Simulation summary

* (110) Th2OsSn surface (space group Fm-3m, cubic): r2SCAN+rVV10 work function Φ 2.93 eV
* BaRh2Ge2 (space group I4/mmm, tetragonal): the RPA on formation and cohesion (on r2SCAN's orbitals) cohesive energy in the random-phase approximation 4.90 eV atom⁻¹, RPA formation energy -0.738 eV atom⁻¹
* ZnHfO3 (space group R-3c, rhombohedral): r2SCAN G-modulus 90 GPa, Young modulus 234 GPa
* SbPS4 (antimony thiophosphate) (space group P-1, triclinic), (01-3) facet: r2SCAN+rVV10 specific surface energy 0.13 J m⁻²
* MnNi6Al (space group P4/mmm, tetragonal): r2SCAN mass density 8.14 g/cm^3, energy relative to competing phases 8 meV/atom, cohesive energy (E_coh) 4.65 eV atom⁻¹, DOS at the Fermi level 0.49 per eV per atom
* MgCo2Mn2O8 (space group Imm2, orthorhombic): r2SCAN+U bulk elastic modulus 160 GPa
* In2GeTe (space group I-42d, tetragonal): HSE06 K_HSE06 42.8 GPa, G_HSE06 22 GPa, modulus of elasticity (HSE06) 55 GPa
* nchwaningite (Mn2SiO3(OH)2·H2O): r2SCAN+U+rVV10 net magnetic moment μ 0.00 μB/atom
* CuInTeS (space group I212121, orthorhombic): HSE06 computed energy gap 0.92 eV
* V6IrSi (space group Pm-3, cubic): r2SCAN computed energy gap 0.00 eV
* Zr3Co8Zn (space group R3m, rhombohedral): r2SCAN formation enthalpy -0.20 eV atom⁻¹
* Cd2Zn (space group Fm-3m, cubic): r2SCAN relative energy of the rutile phase 191 meV/atom
* hexagonal FeInO3 (space group P63/mmc): HSE06 computed energy gap 3.09 eV
* (103) Sr2TeF2 surface (space group I4/mmm, tetragonal): r2SCAN VBM depth below vacuum 3.41 eV
* Li4SnSe4 (space group Pnma, orthorhombic): r2SCAN+rVV10 average volume per atom 22.6 Å^3/atom [expt.: volume 22.50 Å³/atom (173 K, diffraction)]
* (110) Ca2As surface (space group I4/mmm, tetragonal): r2SCAN specific surface energy 0.53 J m⁻²
* L21 ScPd2Ga: r2SCAN+rVV10 formation enthalpy -0.89 eV atom⁻¹
* CaThI6 (space group P-31c, trigonal): r2SCAN+rVV10 net magnetic moment μ 0.00 μB/atom
* BeZnPb2As4 (space group I-4, tetragonal): r2SCAN formation enthalpy -0.10 eV atom⁻¹
* (201) ordered ScSe0.75S0.25 surface (space group Cmmm, orthorhombic): r2SCAN specific surface energy 0.54 J m⁻²
* (011) CuPdS2 surface (space group Pmna, orthorhombic): r2SCAN work function Φ 5.39 eV
* (11-23) NiAs-type titanium monoantimonide surface: r2SCAN specific surface energy 1.17 J m⁻²
* Zr2MoIn (space group Fm-3m, cubic), double counting: fixed, bands: pbesol, kelvin: 600: PBEsol+DMFT at 600 K with a fixed double counting share of the density of states projected onto magnetic ions at the poorer gap edge in dynamical mean-field theory (0 if there is no gap or a wide band sets it) 0.00 %
* Mg3Al2Se6 (space group R-3m, rhombohedral): r2SCAN+rVV10 net magnetic moment μ 0.00 μB/atom
* Cs3Co2F9 (space group C2/c, monoclinic): HSE06 computed energy gap 4.11 eV
* Mg4VO5 (space group C2/m, monoclinic): r2SCAN+U net magnetic moment μ 0.00 μB/atom
* L12 TiZn3 (space group Pm-3m, cubic): r2SCAN formation enthalpy -0.22 eV atom⁻¹
* NbMn2NiP2 (space group Pmc21, orthorhombic): r2SCAN average volume per atom 12.8 Å^3/atom
* (211) Gd3Ni6Ga2 surface (space group Im-3m, cubic): r2SCAN specific surface energy 1.60 J m⁻²
* KBiP2S6 (space group P21, monoclinic): r2SCAN+rVV10 bulk elastic modulus 23 GPa
* (210) Ti6PdIn surface (space group Pm-3, cubic): r2SCAN work function Φ 3.96 eV
* (210) NaSr2AlP3 surface (space group C2/m, monoclinic): r2SCAN specific surface energy 0.74 J m⁻²